Simulation summary

formula; space group; case; functional; remark; result; observed
monoclinic C16H8Br8GaS4Se8; C2/c; -; rVV10; -; mean atomic volume 18.7 A^3/atom; volume = 19.03 Å³/atom (293 K, diffraction)
tetragonal Zr2PdAu3; P4mm; -; MACE-MPA-0 (machine-learned potential); -; mean atomic volume 18.8 A^3/atom; -
monoclinic RuAsSe; P21; +2% (001) biaxial strain; B3LYP; -; calculated energy gap 2.11 eV; -
CrPtPdNi; P2/m; -0.8% biaxial strain in the (010) plane; PBEsol; -; magnetic moment per atom 0.00 Bohr magnetons per atom; -
rock-salt AlP; -; -; rev-vdW-DF2; -; mean atomic volume 16.4 A^3/atom; -
rhombohedral Al2B3N3Sb2; R3m; -; r2SCAN+rVV10; -; "crystallographic density Dx 4.852 g/cm3; ⟨dNN⟩ 1.844 Å; lattice constant a 2.911 Å; c lattice constant 52.05 Å; mean distance between the Sb site and its first-shell neighbors 2.458 Å"; -
monoclinic LiNb13O33; C2/m; +0.75% shear deformation between [100] and [010]; r2SCAN; doubtful: the cells may differ in a second way, such as a distortion that only some of them made, so their differences needn't come from the stated change; calculated energy gap 2.26 eV; -
monoclinic InHfTi2N4; P2/m; +6.75% shear deformation between [001] and [010]; CHGNet 0.3.0 (machine-learned potential); -; "E_strain 5.536 meV atom⁻¹; shearing stress 2.439 GPa"; -
monoclinic Cs4NaLiB2P4; Cm; -; WC; -; electron band mass 0.51 mₑ; -
rock-salt ZrS; Fm-3m; -; PBEsol; -; enthalpy of formation -1.53 eV/atom; -
hexagonal RbAlAsH; P63mc; -; PET-OMAD-S (machine-learned potential); without LO-TO splitting; ω_max(Γ) 1634 cm^-1; -
cubic MgScIr4; F-43m; -; HSE12s; -; mean atomic volume 16.2 A^3/atom; -
rhombohedral Hf4Co2Cu; R-3m; uniaxial strain ε = +2.4% along [0001]; PET-MAD-S 1.6 (machine-learned potential); -; mean atomic volume 17.4 A^3/atom; -
trigonal SiC; P3m1; -; r2SCAN; -; enthalpy of formation -0.35 eV/atom; SiC (β, F-43m): formation enthalpy = -65.27 kJ/mol, or -0.3382 eV/atom (298.15 K)
rhombohedral Sr2AuGa; R3m; -; TPSS; -; "electronic density of states near the Fermi level (within about 0.2 eV) 0.771 states/eV per atom; average band velocity magnitude at EF 3.574 10⁵ m/s"; -
trigonal WPtS3Te; P3m1; -; r2SCAN+rVV10; -; mean atomic volume 20.7 A^3/atom; -